Simulation summary

Within GGA-PBEsol, Ba3B2N4 (P212121, no. 19) (+0.8% biaxial strain in the (001) plane) is found to have a lattice parameter a of 4.241 Å, a b lattice parameter of 11.06 Å, a c of 14.48 Å, a volumetric mass density of 4.790 g/cm^3, a mean nearest-neighbour (NN) spacing of 1.809 Å and a smallest first-neighbour distance of boron of 1.342 Å. As measured, Ba3B2N4 (P212121) has a = 4.247, b = 11.056, c = 14.757 Å (diffraction, on the paper's own axes). Within r²SCAN, ordered Ga0.5Al0.5P (Pmn21, no. 31) is found to have a harmonic average of the effective mass of holes over crystal directions of 0.294 m0. Within GGA-PBEsol, rocksalt TiN (-0.75% uniaxial strain along [111]) is found to have a density of electronic states g(E) within roughly 0.2 eV on either side of the Fermi level of 0.402 states/eV per atom, an average band velocity magnitude at E_F of 7.311 10⁵ m/s, a strain-induced change in total energy of 0.697 meV/atom and a σ (uniaxial, tension positive) of -3.257 GPa. Within GGA-PBE, chalcopyrite ZnGeAs2 (-2% uniaxial strain along [001]) (remark: without LO-TO splitting) is found to have a highest phonon wavenumber at q = 0 (without LO–TO splitting) of 259 1/cm. In the lab, unstrained ZnGeAs2 (I-42d) shows a highest zone-centre phonon of 276 cm⁻¹ (room-temperature micro-Raman). CdKCO3F (P-6m2, no. 187) was studied in r2SCAN+rVV10, where its conduction-band effective mass equals 0.43 m0. Within LAK, ordered Si0.5Ge0.5 (R-3m, no. 166) (+0.75% biaxial strain in the (0001) plane) is found to have a theoretical lowest direct band-gap energy E_dir of 1.076 eV. Within GGA-PBEsol, GeSiCSn (Pmm2) is found to have a density of electronic states g(E) within roughly 0.2 eV on either side of the Fermi level of 0.288 states/eV per atom and an average band velocity magnitude at E_F of 8.125 10⁵ m/s. SbFeO2F2 (C2/c, no. 15) (at 4 GPa) was studied in HSE03, where its theoretical energy band gap equals 2.05 eV. Pd3Nb2Se8 (Pbam) (at 6 GPa) was studied in GGA-PBE (remark: doubtful: the gap is so narrow that the bands may be inverted), where its conduction-band effective mass equals 0.45 m0. Within PBE+D3, GeO2 (I4/m, no. 87) (remark: doubtful: it includes the strain energy of another functional's geometry) is found to have an energy difference ΔE vs. the rutile-type polymorph of 61.10 meV/atom. Sc2GeSiO7 (Cm) was studied in GGA-PBE, where its average volume per atom equals 12.3 Å^3/atom. Within GGA-PBEsol, tetragonal CrB is found to have a lattice parameter a of 2.893 Å, a c of 15.54 Å, a volumetric mass density of 6.415 g/cm^3, a mean nearest-neighbour (NN) spacing of 1.953 Å, a smallest first-neighbour distance of boron of 1.769 Å and a d_max from B to its first coordination shell of 1.769 Å. Measurements on it find a = 2.94, c = 15.72 Å (MoB type (low-temperature modification)) and a density of 6200 kg/m³, or 6.2 g/cm³ (tetragonal). hcp Ru (P63/mmc, no. 194) was studied in GGA-PBEsol, where its lattice parameter a equals 2.692 Å, its c equals 4.245 Å, its volumetric mass density equals 12.60 g/cm^3, its mean nearest-neighbour (NN) spacing equals 2.631 Å, its smallest first-neighbour distance of ruthenium equals 2.631 Å and its d_max from Ru to its first coordination shell equals 2.692 Å. In the lab, it shows a = 2.71, c = 4.28 Å (hexagonal) and a density of 12370 kg/m³ (293 K). Within GGA-PBEsol, As3Ga2AlN6 (Cm, no. 8) is found to have a mean As-site bond distance (CN = 4) of 2.190 Å. In4CdAs4S (R3m, no. 160) was studied in GGA-PBE, where its average volume per atom equals 29.0 Å^3/atom. diamond-cubic Ge (Fd-3m) was studied in MACE-MPA-0 (machine-learned potential), where its polycrystalline transverse sound velocity equals 2.867 km/s and its Debye temperature from elastic constants equals 331.7 K. In the lab, Ge (Fd-3m) shows a transverse speed of sound of 3.26 km/s and a Debye temperature of 378 K (diamond, 0 K). Within GGA-PBEsol, cubic perovskite SnPbO3 (Pm-3m, no. 221) (remark: doubtful) is found to have a theoretical energy band gap of 1.37 eV. When SnPbO3 (Fd-3m) is measured, the band gap is 2.8 eV (powder, UV-vis diffuse reflectance). Within PET-OMAD-S (machine-learned potential), HfWO5 (Pmn21) (-1.5% uniaxial strain along [001]) is found to have a strain-induced change in total energy of 1.990 meV/atom and a σ (uniaxial, tension positive) of -2.985 GPa. ordered InP0.5Sb0.5 (R3m, no. 160) was studied in r²SCAN (remark: doubtful: it includes the strain energy of another functional's geometry), where its formation energy equals -0.24 eV/atom. Within PBE+SOC, Ta4GeC3 (P-43m, no. 215) (+1.5% uniaxial strain along [001]) is found to have a theoretical energy band gap of 0.00 eV. Within GGA-PBEsol, SnHf3 (Fm-3m, no. 225) is found to have a density of electronic states g(E) within roughly 0.2 eV on either side of the Fermi level of 1.563 states/eV per atom and an average band velocity magnitude at E_F of 2.140 10⁵ m/s. D022 Pd3Nb was studied in GGA-PBE, where its average volume per atom equals 15.6 Å^3/atom. Experimentally, Pd3Nb (I4/mmm) has a volume of 14.90 Å³/atom (diffraction). A two-dimensional structure of CdAs2SnS6 (on the lattice of CdP2SnS6) was studied in optB88-vdW, where its theoretical lowest direct band-gap energy E_dir equals 1.399 eV. A sheet of HfZrSn2S8 was studied in WC, where its E_vac − E_CBM equals 5.43 eV. Within GGA-PBEsol, RuNi2CoSi4 (Pm, no. 6) (at 6 GPa) is found to have a theoretical energy band gap of 0.00 eV. Within HSE06@PBE, SnSi5Ge6 (Cm, no. 8) (-1.2% uniaxial strain along [100]) is found to have a theoretical lowest direct band-gap energy E_dir of 0.791 eV. TiHfN (Pmn21, no. 31) (+2.4% biaxial strain in the (010) plane, other dimensions held) was studied in GGA-PBEsol, where its theoretical energy band gap equals 0.00 eV. Within rSCAN, WHf2SiC4 (P3m1, no. 156) (at 6 GPa) is found to have a density of electronic states g(E) within roughly 0.2 eV on either side of the Fermi level of 0.365 states/eV per atom. Within GGA-PBE, alpha-cristobalite SiO2 (P41212, no. 92) is found to have a formation energy of -2.81 eV/atom. In experiments on SiO2 (P41212), the formation enthalpy is -908.3 kJ/mol (298 K). FeCoPtNi (Pmmm) was studied in GGA-PBEsol, where its magnetization M equals 1.40 Bohr magnetons per atom. As measured, Fe0.25Co0.25Ni0.25Pt0.25 (alloy, Fm-3m) has a saturation moment per atom of 1.464 μB (magnetization isotherm at 50 K). Within MACE-MPA-0+D3(BJ) (machine-learned potential), InSc2YN4 (I-4m2, no. 119) (-1% biaxial strain in the (001) plane) is found to have a strain-induced change in total energy of 3.073 meV/atom and an average in-plane stress (tensile positive) of -4.052 GPa. A two-dimensional structure of FeCr2InO4Br4 (on the lattice of InCr2FeO4Cl4) was studied in GGA-PBE, where its magnetization M equals 0.88 Bohr magnetons per atom.